{"compound": "C2GaGeV4", "space_group": "No. 187", "method": "PET-OMat-S (machine-learned potential)", "formation energy [eV per atom]": -0.54}
{"compound": "CaAl2S4", "space_group": "Cccm", "method": "TPSS", "remark": "doubtful: it includes the strain energy of another functional's geometry", "formation energy [eV per atom]": -1.48}
{"compound": "CrMoTi", "space_group": "No. 74", "method": "DFT (LDA)", "electronic DOS in a window of about ±0.2 eV centered on the Fermi energy [states/eV per atom]": 0.616}
{"compound": "YCuAg", "space_group": "C2/m", "method": "DFT-r2SCAN", "resistivity ρ at 300 K [micro-ohm cm]": 17.9}
{"compound": "AlGaMg", "space_group": "No. 74", "method": "PET-OMAD-S (machine-learned potential)", "formation energy [eV per atom]": -0.06}
{"compound": "Li2InGaTe4", "space_group": "I-4", "system": "at 8 GPa", "method": "DFT-HSE06", "theoretical direct band gap [eV]": 2.800}
{"compound": "Ti3Os", "space_group": "Immm", "method": "optB88-vdW", "electronic DOS in a window of about ±0.2 eV centered on the Fermi energy [states/eV per atom]": 1.140, "avg. Fermi velocity vF [10⁵ m/s]": 2.691}
{"compound": "N2TaTi", "space_group": "No. 189", "method": "DFT-HSE06", "remark": "doubtful: it includes the strain energy of another functional's geometry", "formation energy [eV per atom]": -1.36}
{"compound": "CoV", "space_group": "No. 221", "method": "HISS", "theoretical VBM–CBM gap [eV]": 0.00}
{"compound": "Cs2ZnTiTe4", "space_group": "I-42m", "method": "r2SCAN+SOC", "average volume per atom [Å3/atom]": 37.8}
{"compound": "MnFeZn4", "space_group": "P4/mmm", "method": "WC", "net magnetization [Bohr magnetons per atom]": 0.79}
{"compound": "Cu3Se3TeV", "space_group": "No. 160", "method": "DFT-r2SCAN", "electron effective mass [m₀]": 1.61}
{"compound": "D03 Fe3Ga", "method": "SevenNet-l3i5 (machine-learned potential)", "average volume per atom [Å3/atom]": 11.9, "measured": "Fe3Ga (Pm-3m): volume = 12.67 Å³/atom (diffraction)"}
{"compound": "CdKSb", "space_group": "No. 194", "method": "DFT-HSE06", "lowest zone-center optical phonon frequency (negative if imaginary) [cm-1]": 32.23}
{"compound": "Cd3Pt2", "space_group": "No. 164", "method": "HSE03", "lowest zone-center optical phonon frequency (negative if imaginary) [cm-1]": 75.07}
{"compound": "CMoNTa", "space_group": "No. 31", "method": "DFT-PBEsol", "formation energy [eV per atom]": -0.58}